Calculated properties

compound	space group	system	theory	remark	result	expt.
SbAs5S3Se6	Cm, No. 8	ε_[100] = +1.5%, uniaxial	PET-OMAD-S+D3(BJ) (machine-learned potential)	-	strain energy per atom 0.925 meV per atom; σ_uniaxial (tensile > 0) 0.955 GPa	-
Sn3TaTe8	P-3m1, No. 164	-	HSE03	-	calculated bandgap 0.00 eV	-
ErPdAs	F-43m	-	PBEsol	-	calculated bandgap 0.00 eV	-
Sn4ZrS4Se6	P3m1, No. 156	-	LDA	-	ΔHf -0.62 eV/atom	-
C26H10F4S4	P2_1/c, No. 14	-	PET-MAD-S 1.6+D3(BJ) (machine-learned potential)	without LO-TO splitting	highest phonon wavenumber at q = 0 (without LO–TO splitting) 3210 cm-1	-
BaNbAs2	P63/mmc	-	HSE06	doubtful: it includes the strain energy of another functional's geometry	ΔHf -0.82 eV/atom	-
ZnHg2Sb2	P3m1, No. 156	under biaxial strain of +1% in the (0001) plane, other dimensions fixed	LAK	-	electronic density of states near the Fermi level (within about 0.2 eV) 0.405 states/eV per atom	-
Ag3AsO4	P-43n	-	LDA	-	electronic density of states near the Fermi level (within about 0.4 eV) 0.319 states/eV per atom	-
InTe-II	-	ε_[110] = -1%, uniaxial	PBEsol	-	R at 589 nm 54.19 %; index of refraction n for 589 nm light 4.762; extinction coefficient at 589 nm 2.895; index of refraction n for 193 nm light 1.205; extinction coefficient at 193 nm 2.227	-
CrSrO2	P4/mmm, No. 123	(100)-plane biaxial strain: +2%	PBEsol+DMFT	-	maximum dynamically screened moment of a d shell in the paramagnetic state 3.827 Bohr magnetons; max. instantaneous d moment 3.900 Bohr magnetons	-
FeY2C	Immm, No. 71	ferromagnetic configuration	r2SCAN	doubtful	V/N 21.2 A^3/atom	-
HgMgGe2P4	I-4, No. 82	ε_[001] = -1.2%, uniaxial	TM	doubtful	electron band mass 0.18 m₀	-
Cu3Se2	R32, No. 155	(0001)-plane biaxial strain: +3.6%	PET-OMAD-S (machine-learned potential)	-	V/N 16.6 A^3/atom	unstrained Cu3Se2 (P-421m): volume 17.56 Å³/atom (diffraction)
Mn2P	P6_3/mmc, No. 194	-	PET-OMat-S (machine-learned potential)	-	C44 111.4 GPa; Poisson's ratio νH in the Hill approximation 0.262; polycrystalline longitudinal elastic wave velocity vl 6.437 km/s; polycrystalline transverse sound velocity 3.655 km/s; elastic Debye temperature θD 531.9 K	-
Cu7Co	Fm-3m, No. 225	-	r2SCAN	not the ground state; doubtful	shear modulus (VRH average) 61.88 GPa; Young's modulus E in the Hill approximation 164.6 GPa; C11 204.3 GPa; C12 139.9 GPa; C44 95.61 GPa; Poisson's ratio νH in the Hill approximation 0.330	-
ordered Sn0.5625Si0.4375	P3m1, No. 156	-	GFN1-xTB (tight binding)	-	V/N 28.2 A^3/atom	-
SrNa4As2	R-3m, No. 166	-	r2SCAN	-	V/N 25.4 A^3/atom	-
ZrHf2N	Cmmm, No. 65	-	HSE06	-	electronic density of states near the Fermi level (within about 0.2 eV) 0.311 states/eV per atom; Fermi-surface average of vF 5.147 10⁵ m/s; shear modulus (VRH average) 81.42 GPa; Young's modulus E in the Hill approximation 205.9 GPa; Poisson's ratio νH in the Hill approximation 0.264; polycrystalline longitudinal elastic wave velocity vl 4.845 km/s	-
WBaO4	Cmcm, No. 63	-	r2SCAN	doubtful: two programs disagree under PBEsol	relative energy E_rel (reference: I41/a structure) 93.00 meV per atom	-
InAl5N6	P3m1	-3% biaxial strain in the (0001) plane	HSE06@PBE	-	calculated bandgap 2.31 eV	-
MnCdOS	P4/nmm, No. 129	-	PBEsol	not the ground state	V/N 16.5 A^3/atom	-
Mg5Hg3S7Se	P3m1, No. 156	(0001)-plane biaxial strain: +2%	r2SCAN	-	hole effective mass mh* harmonically averaged over directions 0.422 m₀; strain energy per atom 5.661 meV per atom; average in-plane stress (σxx + σyy)/2 (tensile > 0) 1.871 GPa	-
Fe5Si	P4/mmm	-	r²SCAN+SOC	-	net spin moment 2.05 μB/atom	-
Al5NbTi2	I4/mmm, No. 139	-	optB88-vdW	-	electronic density of states near the Fermi level (within about 0.2 eV) 0.617 states/eV per atom	-